In experiments on AlPO4 (P3221), the formation enthalpy is -1734 kJ/mol (298.15 K, HF solution calorimetry of Juza et al.). Calculations on low-cristobalite AlPO4 in C2221 with PBEsol (remark: doubtful: it includes the strain energy of another functional's geometry) yield a formation energy per atom of -2.72 eV per atom.

With PBE, we obtain for ZrSi4C5 in R3m an effective mass of electrons of 0.33 mₑ.

With MACE-MPA-0 (machine-learned potential), we obtain for Mg6GeZnSe8 in C2/m, monoclinic a formation energy per atom of -1.00 eV per atom.

Experimentally, unstrained GeTe (R3m) has an optical gap of 0.5 eV. With HSE03, we obtain for rhombohedral germanium telluride (under biaxial strain of +0.8% in the (11-20) plane) a calculated electronic band gap of 0.51 eV.

With LAK, we obtain for KVO2S in P4mm, tetragonal (lattice parameters set to KNbO2S values) a calculated direct band gap of 1.269 eV.

Calculations on InGa2As2Sb in Imm2 (-2% biaxial strain in the (001) plane) with PBEsol yield a calculated electronic band gap of 0.00 eV.

Calculations on HgCd4Te5 in I-4, tetragonal with LAK (remark: doubtful: it includes the strain energy of another functional's geometry) yield a formation energy per atom of -0.49 eV per atom.

With PBEsol, we obtain for LaLuO3 in P3m1 (remark: doubtful) an effective mass of electrons of 1.17 mₑ.

With PBEsol+D3(BJ), we obtain for Ga5Al3P4As4 in R3m, rhombohedral (under biaxial strain of +2% in the (10-10) plane) a calculated direct band gap of 0.788 eV.

In experiments on FeSi (P213), the formation enthalpy is -80.6 kJ/mol (298 K). Calculations on CsCl-type iron monosilicide with LAK yield a formation energy per atom of 0.05 eV per atom.

As measured, Bi0.5Na0.5TiO3 (rhombohedral perovskite, R3c) has a band gap of 3.3 eV. Calculations on NaBiTi2O6 (sodium bismuth titanate) in R3, rhombohedral with HSEsol yield a calculated electronic band gap of 3.86 eV.

Measurements on CuSO4 (chalcocyanite, Pnma) find a formation enthalpy of -184.36 kcal/mol. With PBE, we obtain for CuSO4 (copper sulfate) in F-43m, cubic a formation energy per atom of -0.94 eV per atom.